Computed values

crystal, space group, case, theory, remark, result, observed
Ca₃GeO, "Pm3̄m, #221", on the lattice of Ca3PbO, LDA, doubtful, lowest optical phonon at the zone centre (negative if imaginary) 83.91 cm⁻¹, -
S₃Se₃Sn₈Te₂, "Pm, #6", +3% uniaxial strain along [100], rev-vdW-DF2, -, "energy relative to the unstrained cell 1.543 meV/atom; uniaxial stress, positive in tension 0.597 GPa", -
F₆LiMoRb₂, "Fm3̄m, #225", on the lattice of Cs2LiMoF6, HSE06@PBE, -, largest spin moment on one atom 2.454 μB, -
Ba₂CaS₆W, "I4/m, #87", "-3% biaxial strain in the (001) plane, other dimensions held", GGA-PBEsol, doubtful, energy relative to the unstrained cell 19.61 meV/atom, -
cubic aluminium phosphide, -, at 3 GPa, r2SCAN+D3(BJ), -, volume 20 Å³ per atom, -
double perovskite Br₆Cs₂InSb, -, -2% biaxial strain in the (111) plane, PET-OMat-S (machine-learned potential), -, "energy relative to the unstrained cell 0.905 meV/atom; mean in-plane stress, positive in tension -0.196 GPa", -
BST 50/50, "Pmm2, #25", -, rigid-ion Morse (force field), doubtful, volume 12 Å³ per atom, -
nickel dichloride, -, "2D sheet, +1.2% biaxial strain in its plane", PBE+U, -, magnetic moment 0.7 μB per atom, -
Li4TeSeO8, Amm2, +1.5% biaxial strain in the (001) plane, SCAN, doubtful, hole mass (harmonic mean over directions) 2.753 m_e, -
C₃GeMo₃Sn, "P3m1, #156", -, rev-vdW-DF2, doubtful: it includes the strain energy of another functional's geometry, formation energy 0.3 eV per atom, -
brookite titania, -, +3% biaxial strain in the (100) plane, rigid-ion Morse (force field), -, "energy relative to the unstrained cell 20.63 meV/atom; mean in-plane stress, positive in tension 9.623 GPa", -
ruthenium metal, "Fm3̄m, #225", -, r²SCAN, -, density of states within about 0.2 eV of the Fermi level 1.043 states/eV per atom; mean Fermi velocity 7.067 10⁵ m/s, -
AlInN₄Sc₂, "P4/mmm, #123", -, PBEsol0, -, calculated band gap 2.6 eV, -
PbGe7, Pmm2, -, GGA-PBE, -, lowest optical phonon at the zone centre (negative if imaginary) 40.55 cm⁻¹, -
strontium iron niobate, "P4/mmm, #123", -, GGA-PBEsol, -, density of states within about 0.2 eV of the Fermi level 0.273 states/eV per atom; spin polarisation near the Fermi level -41.69 %; largest spin moment on one atom 3.273 μB, -
Co₃GeSi₂Ti₃, "P6̄2m, #189", +2% uniaxial strain along [1-100], GGA-PBE, -, magnetic moment 0.1 μB per atom, -
AgTa₃W₄, "Pm, #6", -, SevenNet-0 (machine-learned potential), -, shear modulus (Hill average) 38.69 GPa; Young's modulus (Hill average) 110.2 GPa; Poisson's ratio (Hill average) 0.424; longitudinal speed of sound in a polycrystal 4.168 km/s; transverse speed of sound in a polycrystal 1.510 km/s; elastic Debye temperature 198.8 K, -
AgNa₃O₃, "P4₂/mnm, #136", -, SevenNet-l3i5 (machine-learned potential), -, shear modulus (Hill average) 11.31 GPa; Young's modulus (Hill average) 30.95 GPa; elastic constant C11 40.59 GPa; elastic constant C12 36.15 GPa; elastic constant C13 32.18 GPa; elastic constant C33 81.54 GPa, -
SnSi7C8, R3m, -1% uniaxial strain along [11-20], GGA-PBE, doubtful: the gap is so narrow that the bands may be inverted, hole mass (harmonic mean over directions) 0.620 m_e, -
CN₃V₄, "P3m1, #156", -1.5% uniaxial strain along [11-20], r²SCAN, -, mean transverse strain 0.521 %, -
α-nickel monosulfide, -, -, GGA-PBEsol, -, lattice constant a 3.406 Å; lattice constant c 5.075 Å; density 5.912 g/cm³; mean distance to the nearest neighbour 2.340 Å; shortest distance from S to its first shell of neighbours 2.340 Å; longest distance from S to its first shell of neighbours 2.340 Å, "a = 3.427, c = 5.311 Å (NiAs type), density 5.5 g/cm³ (NiAs type)"
TaWCrC, P-3m1, -, GGA-PBE, -, density of states within about 0.2 eV of the Fermi level 0.793 states/eV per atom, -
L12 La3In, Pm-3m, -, PET-OMat-S (machine-learned potential), -, volume 33 Å³ per atom, volume 32.88 Å³/atom (diffraction)
PS₃Si, "Pc, #7", -, r2SCAN+rVV10, -, density 2.209 g/cm³; mean distance to the nearest neighbour 2.087 Å; lattice constant a 6.339 Å; lattice constant b 7.311 Å; lattice constant c 11.56 Å; β of the conventional cell 119.4 °, -
AlB3N2P2, P3m1, "+2.4% biaxial strain in the (0001) plane, other dimensions held", r2SCAN+D3(BJ), -, "density of states within about 0.2 eV of the Fermi level 0.173 states/eV per atom; mean in-plane stress, positive in tension 10.12 GPa", -
CaO₆SrTi₂, "I4̄2m, #121", -, LDA, -, volume 11 Å³ per atom, -
IrCo, R-3m, -2.25% biaxial strain in the (0001) plane, GGA-PBE, not the ground state, "density of states within about 0.2 eV of the Fermi level 1.419 states/eV per atom; mean Fermi velocity 3.799 10⁵ m/s; spin polarisation near the Fermi level -6.95 %; largest spin moment on one atom 1.497 μB; energy relative to the unstrained cell 28.43 meV/atom; mean in-plane stress, positive in tension -16.45 GPa", -
CuW, "R3̄m, #166", -, GGA-PBEsol, -, calculated band gap 0.0 eV, -
Ga₂STe, "P4/mmm, #123", at 1 GPa, GGA-PBEsol, -, density of states within about 0.2 eV of the Fermi level 0.312 states/eV per atom; mean Fermi velocity 9.562 10⁵ m/s, -
ferrous sulfide, "P4/nmm, #129", -0.8% biaxial strain in the (001) plane, r2SCAN+rVV10, -, calculated band gap 0.0 eV, "unstrained FeS (hexagonal troilite, P-62c): band gap 0.04 eV"
FeO₃Ti, "R3c, #161", -, GGA-PBE, -, largest spin moment on one atom 3.288 μB, "FeO3Ti (ilmenite, R-3): ordered moment 4 μB (for Fe)"
As₂Ga₃P, "I4̄m2, #119", -, MACE-MPA-0 (machine-learned potential), -, volume 23 Å³ per atom, -